First-principles data

PBE0@PBE run on InGaS2 in R3m, sheet, 2 layers finished: calculated E_gap = 2.88 eV
DFT (PBEsol) run on B2 RhAl finished: calculated E_gap = 0.00 eV
r2SCAN meta-GGA run on CrSiTe3 in R-3 finished: calculated E_gap = 0.68 eV [expt.: band gap 0.4 eV (layered rhombohedral R-3, single crystal, 300 K, UV-visible absorption)]
r2SCAN meta-GGA run on CsNiCl3-type CsCdBr3 finished: calculated E_gap = 3.56 eV [expt.: optical gap 4.1 eV (experimental value quoted from earlier work)]
SCAN run on α-GeSe, ultrathin sheet, 2 layers finished: calculated E_gap = 1.15 eV [expt.: GeSe (Pnma): band gap 1.26 eV (nanostructure, 4 layers, diffuse reflectance)]
HSEsol run on As3P in R-3m finished: calculated E_gap = 0.00 eV
LAK run on layered LiCoO2 in R-3m, (11-20)-oriented surface, 7.0 Å film finished: calculated E_gap = 0.38 eV
r2SCAN meta-GGA run on ScAlO3 in C2/m finished: calculated E_gap = 4.74 eV